TbGa3 (Pm-3m): calculated and measured properties

### Volume
| source | value | notes |
|---|---|---|
| DFT (r2SCAN) | 19.13 Å³/atom | calculated |
| experiment | 19.67 Å³/atom | diffraction |